Q: What does r2SCAN give for orthorhombic GaZn3Mn4Ge4 in Amm2, #38?
A: The net magnetic moment μ is 0.83 μ_B/atom.

Task: estimate the TASK result for trigonal V2W2SSe7 in P3m1, #156 (with the lattice vectors of W2Mo2SSe7).
Answer: net magnetic moment μ 0.17 μ_B/atom

Task: estimate the PBEsol result for trigonal EuMg2As2 in P-3m1, #164 (biaxially strained by -1% in the (0001) plane).
Answer: net magnetic moment μ 1.40 μ_B/atom

Measurements on NiTiO3 (R-3) find a saturation moment per atom of 0.446 μB (in a saturating field, 1.5 K, pulsed-field magnetisation).
Q: What does AM05+U give for ilmenite nickel titanate (remark: not the ground state)?
A: The net magnetic moment μ is 0.40 μ_B/atom.

Q: What does r2SCAN give for rhombohedral MoV2TaO6 in R3, #146 (P = 7.5 GPa) (remark: doubtful)?
A: The net magnetic moment μ is 0.30 μ_B/atom.

Q: What does PBEsol+SOC give for trigonal IrRuSrO6 in P312, #149?
A: The net magnetic moment μ is 0.11 μ_B/atom.

Task: estimate the PBEsol result for Fe3As2 in P-3m1.
Answer: net magnetic moment μ 0.17 μ_B/atom

Task: estimate the optPBE-vdW result for orthorhombic CuPdPtFe in F222, #22.
Answer: net magnetic moment μ 0.95 μ_B/atom

Task: estimate the HSE06 result for RhNiAg4 in Pmmm.
Answer: net magnetic moment μ 0.32 μ_B/atom

Q: What does TM give for trigonal diiron silicide in P-3m1, #164 (+1% biaxial strain in (0001), no Poisson relaxation)?
A: The net magnetic moment μ is 0.67 μ_B/atom.

Q: What does r2SCAN give for tetragonal Pt2FeMn in I-4m2, #119?
A: The net magnetic moment μ is 0.15 μ_B/atom.

Q: What does LDA give for rhombohedral ZnMnSe2 in R-3m, #166 (remark: not the ground state)?
A: The net magnetic moment μ is 1.21 μ_B/atom.